Simulation summary

[r2SCAN] tetragonal CdHgC4N4S4 [I-4]: volume = 20.5 Å³ per atom
[MACE-MPA-0 (machine-learned potential)] SrAuZn2Ga [I4mm]: volume = 21.6 Å³ per atom
[optB86b-vdW] monoclinic Bi3SbS4Te2 [Pm]: volume = 28.3 Å³ per atom
[PBEsol] tau-MnAl [P4/mmm], -1% uniaxial strain along [100]: volume = 12.7 Å³ per atom
[LDA] Si3Ge2Sn [I-4m2]: volume = 22.8 Å³ per atom
[MACE-MPA-0 (machine-learned potential)] Ag4S3 [I41/amd]: volume = 25.1 Å³ per atom
[PET-MAD-S 1.6 (machine-learned potential)] eta-Ti3N2 [R-3m], under 4.5 GPa: volume = 11.0 Å³ per atom
[PBEsol] orthorhombic Cd3Zn2Se2Te3 [Imm2], biaxially strained by +1% in the (010) plane: volume = 29.4 Å³ per atom
[LDA] cubic Ta-W-Ti compound Ta2WTi [F-43m]: volume = 16.1 Å³ per atom
[r2SCAN] WZnAl2 [I-4m2], at 15 GPa: volume = 13.4 Å³ per atom
[vdW-DF-cx] orthorhombic GeO2 [Ibam]: volume = 14.6 Å³ per atom; vs observed: GeO2 (P42/mnm): volume = 9.26 Å³/atom (diffraction)
[vdW-DF3-opt1] monoclinic CH2As4 [Pm]: volume = 17.1 Å³ per atom
[LDA] PbGaAlS4 [P4/nbm]: volume = 21.9 Å³ per atom
[HISS] orthorhombic Hf-Sc-Pd-Au compound HfScPdAu3 [Imm2]: volume = 17.9 Å³ per atom
[PBEsol] rhombohedral Al5N2P2Sb [R3m]: volume = 17.1 Å³ per atom
[optB88-vdW] cubic Zr-V-W compound ZrV4W [F-43m]: volume = 15.2 Å³ per atom